First-principles data

Within DFT (PBEsol), N substituting for O (site 2 of 8) in HfTi3O8 (Cm) (6.25% N) is found to have a unit-cell edge length a of 12.60 angstrom, a unit-cell edge length b of 3.836 angstrom, a c lattice constant of 8.766 angstrom, a mean distance between the dopant and its 2 nearest neighbours of 1.919 angstrom and a relative change in volume per atom of 0.695 %.
TiCrN2 (P4/mmm) was studied in MACE-MPA-0 (machine-learned potential), where its frequency of the lowest Γ-point optical mode (negative values denote imaginary frequencies) equals 91.93 cm-1.
a Ga₂AlPSb₂(11-20) slab (P3m1) (4.2 Å thin film) was studied in RPBE, where its electron affinity χ equals 3.62 eV.
GeSb₂SeTe₃ (R3m) was studied in rev-vdW-DF2 (remark: without LO-TO splitting), where its highest-frequency Γ mode without LO–TO splitting equals 172 cm-1.
Within DFT (PBEsol), Na substituting for Ca in BaCaNb2O6 (P4mm) (1 in 4) is found to have a near-Fermi-level density of states (DOS, window half-width ≈ 0.4 eV) of 0.249 states/eV per atom.
A two-dimensional crystal of Ta₂Sn₄S₁₀TeSe was studied in DFT (PBE), where its calculated energy gap equals 0.00 eV.
Within DFT (PBE), a ScCd₃(0001) slab (P6₃/mmc) (7.4 Å thin film) is found to have a ⟨dNN⟩ of 3.089 angstrom, a film thickness (nucleus to nucleus) of 5.109 angstrom and a minimum nearest-neighbour distance of 3.040 angstrom.
2H-SnS2 (P-3m1) was studied in optB86b-vdW, where its calculated Eg^dir equals 1.631 eV. As measured, it has a smallest direct gap of 2.88 eV (optical measurement).
TiPtSe₂Te₂ (Pm) was studied in rev-vdW-DF2, where its ΔHf equals -0.60 eV atom⁻¹.
Within r2SCAN+rVV10, a sheet of SnBiSbTe4 (R-3m) (1 layer) (remark: doubtful) is found to have a VBM depth below vacuum of 5.04 eV.
Within DFT (PBE), the point defect La_Mg (site 2 of 3) in Mg₃Zn₅O₈ (Imm2) (substitution level 1/6) is found to have a substitutional energy of -0.09 eV.
The (11-20) surface of theta-TaN (P-6m2) (5.9 Å film) was studied in DFT (PBEsol), where its vacuum work function equals 4.45 eV. Experimentally, TaN (phase not stated) has a work function of 4.3 eV (film, approximate, gate metal).
A two-dimensional crystal of WSeTe (Pnnm) (1 ML) was studied in HSE06@PBE, where its calculated energy gap equals 1.92 eV.
Within MS2, the (100) surface of NiCu6 (C2/m) (12.6 Å film) is found to have a vacuum work function of 4.68 eV.
In₄GaSbAs₄ (Imm2) was studied in PET-OMat-S (machine-learned potential), where its polycrystalline shear modulus in the Voigt-Reuss-Hill approximation equals 25.82 GPa, its modulus of elasticity (Hill average) equals 65.52 GPa, its maximum phonon frequency at Γ (simulation cell) equals 226.8 cm-1, its ΔE_mix vs. Imm2 In₄GaSb₅ and Imm2 In₄GaAs₅ equals 0.441 meV per atom, its polycrystalline Poisson's ratio ν (Hill average) equals 0.269 and its HV (empirical estimate) equals 3.899 GPa.
A neutral Sb vacancy in MgCuSb (I-4m2) (under -1.5% of biaxial strain in the (001) plane, 24-atom cell, from the pure elements) was studied in DFT (PBEsol), where its E_form equals 2.55 eV.